Simulation summary

r²SCAN gives the (001) surface of PrCoSb2 (space group P4/nmm) (ending in 2 Sb over Pr) a work function of 5.12 eV.

r²SCAN gives the (001) facet of triclinic V8BaO16 (space group P-1) (terminated by 2 O over 2 V) a work function of 4.63 eV.

r²SCAN predicts that the (101) facet of tetragonal Al8Cu4Y (space group I4/mmm) (terminated by Al over Cu2Al2) has a work function of 4.32 eV.

r²SCAN predicts that the (110) facet of orthorhombic HfY3As4 (space group Cmmm) (terminated by a half-occupied layer of Y over 2 As) has a work function of 2.58 eV.

r²SCAN gives the (001) facet of alpha-ThSi2-type LaSi2 (terminated by Si over La) a work function of 4.46 eV.

r²SCAN predicts that the (11-20) facet of hexagonal SnYb2 (space group P6_3/mmc) (terminated by SnYb2 over SnYb2) has a work function of 3.20 eV.

r²SCAN gives the (001) facet of triclinic Ta3S5 (space group P1) (terminated by Ta over S and S) a work function of 4.46 eV.

r²SCAN predicts that the (001) facet of tetragonal Ga2Sc6CO (space group P4/mmm) (terminated by Sc2O over ScGa) has a work function of 3.22 eV.

r²SCAN predicts that the (110) surface of CeAu4Cd2 (space group I4/mmm) (ending in CeAu2 over Au) has a work function of 3.69 eV.

r²SCAN gives the (001) facet of orthorhombic Fe2B (space group Fddd) (terminated by 2 Fe over Fe) a work function of 4.45 eV. In experiments on Fe2B (I4/mcm), the work function is 3.3 eV.

r²SCAN predicts that the (001) surface of LaNi2Sn2 (space group I4/mmm) (ending in half a plane of La over Sn) has a work function of 2.70 eV.

r2SCAN+rVV10 gives the (201) surface of HgGeSe (space group C2/m) (ending in Hg over Ge) a work function of 4.34 eV.

r²SCAN gives the (100) facet of monoclinic Ti4ZrN (space group C2/c) (terminated by a half-occupied layer of Zr over Ti) a work function of 3.61 eV.

r²SCAN predicts that the (001) surface of Zr2PdSb3 (space group P-4m2) (ending in Sb over Zr) has a work function of 4.86 eV.

r²SCAN predicts that the (110) facet of orthorhombic GaIrRuY2 (space group Imm2) (terminated by a half-occupied layer of Ga over Y) has a work function of 3.17 eV.

r²SCAN predicts that the (110) facet of cubic Mn2ZnSe4 (space group Fd-3m) (terminated by a half-occupied layer of Se over Mn) has a work function of 5.08 eV.

r²SCAN gives the (210) facet of orthorhombic FeVP (space group Pnma) (terminated by P over V) a work function of 4.60 eV.

r2SCAN+rVV10 gives the (20-1) facet of monoclinic Ge2Sb2Te5 (space group Cm) (terminated by a half-occupied layer of Te over Sb) a work function of 4.59 eV. In experiments on Ge2Sb2Te5 (metastable rock salt, Fm-3m), the work function is 5.1 eV (film, (111) face, laser photoemission).

r²SCAN predicts that the (210) surface of Hf3ZrBN3 (space group Pm-3m) (ending in HfZrN2 over Hf2BN) has a work function of 2.48 eV.

r²SCAN predicts that the (0001) facet of hexagonal GeNb3O6 (space group P6_3/mcm) (terminated by a half-occupied layer of Ge over 3 O) has a work function of 4.78 eV.

r²SCAN predicts that the (100) facet of tetragonal Rh5MnSc2B2 (space group P4/mbm) (terminated by MnRh over Rh) has a work function of 3.67 eV.

r²SCAN predicts that the (110) surface of MgRuSn4 (space group I4/mcm) (ending in Sn over MgRu) has a work function of 4.12 eV.

r²SCAN gives the (110) facet of AuCu3-type In3Th (terminated by ThIn over 2 In) a work function of 3.40 eV.

r²SCAN predicts that the (100) surface of CeOs4B4 (space group P42/n) (ending in B over B and Os) has a work function of 5.17 eV.

r²SCAN predicts that the (010) facet of orthorhombic Au3Sc (space group Pmmn) (terminated by a half-occupied layer of ScAu over 2 Au) has a work function of 3.81 eV.

r²SCAN predicts that the (010) facet of orthorhombic CoGdSi2 (space group Cmcm) (terminated by Si over Gd) has a work function of 4.59 eV.

r²SCAN predicts that the (001) facet of orthorhombic Ga2ZnBaSi (space group Imm2) (terminated by Ga over ZnGa) has a work function of 4.25 eV.

r²SCAN gives the (10-1) facet of monoclinic Ta2Ti4C5 (space group C2/m) (terminated by Ta over Ti4C5) a work function of 3.76 eV.

r²SCAN gives the (001) facet of tetragonal Ta5Si3 (terminated by 2 Ta over TaSi2) a work function of 4.24 eV.

r²SCAN predicts that the (211) facet of orthorhombic VTbB4 (space group Pbam) (terminated by VTbB4 over VTbB4) has a work function of 3.89 eV.

r²SCAN predicts that the (111) facet of CsCl-type TlSm (terminated by Sm over Tl) has a work function of 2.69 eV.

r²SCAN predicts that the (001) surface of FeCo3Ga2 (space group P4/mmm) (ending in half a plane of Ga over Co and Fe) has a work function of 4.47 eV.